Computed values

With r²SCAN+rVV10, we obtain for strontium lead telluride (SrPb4Te5) (#87) a mean atomic volume of 35.0 Å³ per atom.
Calculations on actinium tantalum oxide (AcTa2O6) (#123) with r²SCAN yield a mean atomic volume of 14.2 Å³ per atom.
With r²SCAN, we obtain for lithium calcium nickel oxide (Li2Ca3NiO6) (#12) a mean atomic volume of 10.9 Å³ per atom.
With r²SCAN, we obtain for the Ta-V-Re compound Ta3VRe4 (#229) a mean atomic volume of 15.6 Å³ per atom.
With r²SCAN+rVV10, we obtain for potassium yttrium copper phosphide (KYCu2P2) (#164) a mean atomic volume of 19.8 Å³ per atom.
With rev-vdW-DF2, we obtain for platinum hafnium tin sulfide (PtHf5Sn6S24) (#162) a mean atomic volume of 22.6 Å³ per atom.
With HSE, we obtain for PdSe (palladium(II) selenide) (#84) a mean atomic volume of 19.9 Å³ per atom. Experiment gives PdSe (P42/mbc) a volume of 19.50 Å³/atom (153 K, diffraction).
With r²SCAN+rVV10, we obtain for AgCd4P11 (F-43m) a mean atomic volume of 22.0 Å³ per atom.